DFT results

When CaSnO3 (Pm-3m) is measured, the volume is 10.97 Å³/atom (diffraction). We ran r2SCAN+D3(BJ)-ATM on cubic CaSnO<sub>3</sub> and found that its volume is 12.9 A^3/atom.
When unstrained CuAlCOCl4 (P-1) is measured, the volume is 24.41 Å³/atom (298 K, diffraction). When CuAlCOCl<sub>4</sub> (space group P-1) (-1% uniaxial strain along [100]) is calculated with r2SCAN+D3(BJ), the volume is 22.8 A^3/atom.
We ran rVV10 on SnPt4S3Se7 (space group P3m1) and found that its volume is 21.9 A^3/atom.
When Au8SF6 (space group R-3) is calculated with r²SCAN, the volume is 16.2 A^3/atom.
We ran OFR2 on the Ca-Ga-Sn compound Ca<sub>2</sub>GaSn (space group P4/mmm) and found that its volume is 25.7 A^3/atom.
We ran PET-MAD-S 1.6 (machine-learned potential) on ordered Ta<sub>0.5</sub>Nb<sub>0.5</sub>Sb (space group Pmm2) and found that its volume is 21.4 A^3/atom.
We ran HSE06 on FeB-type TiSi (space group Pnma) and found that its volume is 14.6 A^3/atom.
We ran PBEsol on ordered In<sub>2.5</sub>Ga<sub>0.5</sub>S<sub>4</sub> (space group I-4) and found that its volume is 22.8 A^3/atom.